First-principles data

- Cs2MgSn3Se8 (P212121): rVV10 formation enthalpy -0.73 eV/atom
- tolbachite (CuCl2): revPBE+D3 formation enthalpy -0.51 eV/atom; vs observed: formation enthalpy -223.4 kJ/mol, or -0.7718 eV/atom (298 K)
- Li2In2GeS6 (Cc): HSE formation enthalpy -0.88 eV/atom
- AlI3 (P2_1/c): rVV10 formation enthalpy -0.62 eV/atom; vs observed: formation enthalpy -313.8 kJ/mol (298.15 K, evaluated thermochemical table)
- euclase (BeAlSiO4(OH)): DFT-LDA formation enthalpy -2.92 eV/atom; vs observed: formation enthalpy -2533 kJ/mol (euclase, 298 K)
- BaB6 (Pm-3m): B3LYP formation enthalpy -0.49 eV/atom; vs observed: formation enthalpy -79.6 kcal/mol, or -0.493 eV/atom (298 K)
- NaInO2 (R-3m): LAK formation enthalpy -1.96 eV/atom
- InSb2S4Cl (C2/m): vdW-DF3-opt2 formation enthalpy -0.56 eV/atom
- EuB6 (Pm-3m): GGA-PBE formation enthalpy -0.48 eV/atom
- monoclinic CsH2PO4 (P2_1/m): DFT-LDA formation enthalpy -2.15 eV/atom; vs observed: formation enthalpy -374 kcal/mol (298 K)
- B1 BaO: r2SCAN+D4 formation enthalpy -2.80 eV/atom; vs observed: formation enthalpy -558.1 kJ/mol (cubic, 293 K)
- Ba2BiInSe5 (Cmc2_1): optB88-vdW formation enthalpy -1.30 eV/atom